La$_4$GeSbTe$_2$ (space group No. 10) was studied in DFT (r2SCAN), where its difference in reflectivity between polarization directions at a wavelength of 633 nm equals 4 points and its redness minus yellowness (a* − b*) equals -1.9.

Within r²SCAN+rVV10, the (110) surface of In2SiTe (space group I-42d) is found to have an IP of 4.97 eV.

CaIn$_2$Sb$_2$ (space group No. 194) was studied in r²SCAN+rVV10, where its bulk modulus equals 44 GPa.

Within r²SCAN+U, CrSbO$_4$ (space group No. 109) is found to have a formation energy per atom of -2.00 eV per atom.

Within r²SCANh, CuGePS (space group No. 29) is found to have a formation energy per atom of -0.31 eV per atom.

Experimentally, GaS (P63/mmc) has a thermal conductivity of 10 W/(m K) (single crystal, in the basal plane, 295 K, steady-state heat flow). GaS (space group No. 160) was studied in Boltzmann equation in r²SCAN+D4, where its r2SCAN BTE coherent share of κ$_{lat}$ at 300 K equals 0.12 %, its mean phonon thermal conductivity κ$_{ph}$ at 300 K calculated using r2SCAN with van der Waals corrections equals 27.9 W/mK, its r2SCAN BTE mode-averaged phonon linewidth normalized by frequency at 300 K equals 0.47 %, its lattice contribution to the thermal conductivity along the least conducting axis at 300 K, calculated by solving the BTE with the r²SCAN functional equals 2.43 W/mK and its anisotropy factor κ$_{lat}$(max)/κ$_{lat}$(min) at T = 300 K from the BTE with the r2SCAN meta-GGA equals 16.71.

Bi2OSe2 (space group P4/nmm) was studied in r²SCAN+rVV10, where its volume per atom equals 23.9 Å³ per atom.

Within Boltzmann equation in r²SCAN, SrHfP2 (space group R-3m) is found to have a r2SCAN BTE coherent share of κ$_{lat}$ at 300 K of 0.92 % and a r2SCAN BTE mode-averaged phonon linewidth normalized by frequency at 300 K of 0.98 %.

thiospinel MnCr$_2$S$_4$ (temperature: 300) was studied in Boltzmann equation in r²SCAN (remark: without scattering by spins), where its isotropic average of the lattice thermal conductivity at 300 K at the r2SCAN level equals 18.24 W/mK, its lattice contribution to the thermal conductivity along the least conducting axis at 300 K, calculated by solving the BTE with the r²SCAN functional equals 18.24 W/mK and its anisotropy factor κ$_{lat}$(max)/κ$_{lat}$(min) at T = 300 K from the BTE with the r2SCAN meta-GGA equals 1.00.

Within DFT (r2SCAN), K$_2$Sn$_3$O$_7$ (space group No. 62) is found to have a bulk modulus of 96 GPa.

Within r²SCAN with the gap of HSE06, with independent particles, Y$_3$VO$_6$ (space group No. 36) is found to have an Im(ñ) of the film at 193 nm of 0.14 and a 193 nm refractive index (RI) of the film of 2.40.

ZnBe2Te3 (space group Cc) was studied in AMSET without the carriers' screening of phonons (r²SCAN's bands fitted to HSE06's, with spin-orbit coupling), where its hole mobility at 600 K (AMSET) equals 65 cm2/V·s, its maximum p-type power factor at 600 K from AMSET equals 16.5 μW/(cm K²), its Seebeck coefficient calculated with AMSET at 600 K and a hole concentration of 10¹⁹ cm⁻³ equals 343 μV K⁻¹, its dimensionless figure of merit at 600 K, optimized over hole concentration, for an assumed phonon thermal conductivity equals 0.63, its μ$_h$ (AMSET, 600 K, second-best axis) equals 63 cm2/V·s and its intrinsic hole–polar-phonon scattering rate at 600 K equals 56.8 per ps.